formula & space group & system & theory & remark & result & observed \\
\hline
P-copper tungsten sulfide & - & - & PBE+D3(BJ) & - & a 5.379 Å; unit-cell edge length c 5.065 Å; crystallographic density D$_{x}$ 4.976 g/cm3; average nearest-neighbor distance 2.261 Å; average interlayer spacing 5.065 Å & a = 5.415, c = 5.255 Å (powder XRD) \\
Bi$_{2}$SSe$_{2}$ & R$\bar{3}$m & sheet, 3-layer stack & PBE+D3(BJ) & - & average nearest-neighbor distance 2.875 Å; thickness between the outermost atoms 25.66 Å; average interlayer spacing 9.414 Å & - \\
(010)-oriented IrPtGeSi surface & P2$_{1}$/m & 5.5 Å thick layer & DFT-PBE & - & density of electronic states g(E) within roughly 0.2 eV on either side of the Fermi level 0.498 states/eV per atom & - \\
Lu2YN3 & Immm & - & DFT-PBE & - & a 3.401 Å; b 4.813 Å; unit-cell edge length c 10.21 Å & - \\
TlYS2 & R-3m & (11-20) surface, 5.9 Å film & DFT (r2SCAN) & - & E$_{surf}$ 0.83 J/m^2 & - \\
(11$\bar{2}$0)-oriented AlVC$_{2}$ surface & R3m & 9.8 Å thick layer & DFT-PBE & doubtful: it includes the strain energy of another functional's geometry & E$_{surf}$ 2.00 J/m^2 & - \\
lead(IV) fluoride & I4/mmm & sheet, thickness 1 layer & PBE0@PBE & - & EA 7.18 eV & - \\
(010)-oriented PtPd$_{5}$Si$_{3}$ surface & Amm2 & 22.4 Å thick layer & DFT-PBE & - & average nearest-neighbor distance 2.448 Å; film thickness measured between the outermost atomic centers 20.91 Å; shortest interatomic distance d$_{min}$ 2.358 Å & - \\
ordered Mg$_{0.25}$Cd$_{0.75}$O & P$\bar{4}$3m & - & MACE-MPA-0+D3(BJ) (machine-learned potential) & - & mixing energy relative to CdO and MgO in the F$\bar{4}$3m structure -1.476 meV atom⁻¹ & - \\
SnPb$_{3}$Te$_{4}$ & Pm$\bar{3}$m & Pb$_\text{Sn}^{0}$ center, supercell size: 32 atoms & DFT-PBE & - & calculated energy gap between occupied and unoccupied states 0.137 eV; calculated largest E$_{g}$ near the Fermi energy 0.300 eV & - \\
Ti2Ag & I4/mmm & (001) surface, 11.9 Å film & r2SCAN+rVV10 & - & work function 4.07 eV & - \\
(11$\bar{2}$0)-oriented MgScGaO$_{4}$ surface & R3m & 4.9 Å thick layer & DFT-PBE & doubtful: it includes the strain energy of another functional's geometry & E$_{surf}$ 1.22 J/m^2 & - \\